crystal, symmetry, lab value, functional, remark, volume per atom [Å^3/atom]
MgCdGe, F-43m, -, PET-OMat-S (machine-learned potential), -, 22.8
chalcopyrite MgGeSb2, -, -, DFT (PBEsol), -, 31.2
TaNbSn2S4Se4, "P-1, #2", -, rVV10, -, 24.4
Mg2BrI3, "Pm, #6", -, rVV10, -, 32.9
AgCu, "P4/mmm, #123", -, EAM (force field), -, 14.8
HfZr2TiSi4O16, "P-4m2, #115", -, DFT (r2SCAN), -, 10.6
ZnO, "I4/m, #87", ZnO (P63mc): volume 11.80 Å³/atom (diffraction), DFT (PBEsol), -, 14.0
W3SiGe5, "C2, #5", -, optB88-vdW, -, 15.4
YbCeSe3, "Cmcm, #63", volume 25.98 Å³/atom (diffraction), DFT (r2SCAN), -, 26.2
Hf2CuGe2, "C2/m, #12", -, PET-MAD-S 1.6 (machine-learned potential), -, 16.7
ScSe, "P63/mmc, #194", ScSe (Fm-3m): volume 20.09 Å³/atom (diffraction), vdW-DF-cx, -, 20.1
Au6AgIn3, P21/m, -, PET-OMAD-S (machine-learned potential), -, 19.5
Sc3Au2Al2Zn2, "Cm, #8", -, DFT (PBEsol), -, 17.5
chalcopyrite-type ZnSiP2, -, -, HSE12s, -, 19.1
Co8C3N, "C2/m, #12", -, DFT (PBEsol), -, 8.8
RhPtCoAl3, "P4mm, #99", -, SevenNet-0 (machine-learned potential), -, 13.3
Pt2Ga3, "C2/m, #12", Pt2Ga3 (P-3m1): volume 15.95 Å³/atom (diffraction), DFT (PBEsol), -, 16.3
Ir2MgAl, "P4/mmm, #123", -, MACE-MPA-0 (machine-learned potential), -, 14.3
K2MgH4, "I4/mmm, #139", volume 15.82 Å³/atom (diffraction), DFT (r2SCAN), -, 15.5
PdRhNi2AsP, "P4mm, #99", -, PET-OMat-S (machine-learned potential), -, 13.2
Y2S2Te, "Immm, #71", -, DFT (PBEsol), -, 29.2
Co3Ru3Ni2Cu6, Amm2, -, SevenNet-0 (machine-learned potential), doubtful: it relaxed to a cell whose proportions differ from the given one's by over 8%, 12.1
Cu2CdGeS3Se, "Cm, #8", -, DFT (PBEsol), -, 20.1
LuAlH4F2, I4/mmm, -, hybrid DFT (HSE06), -, 14.0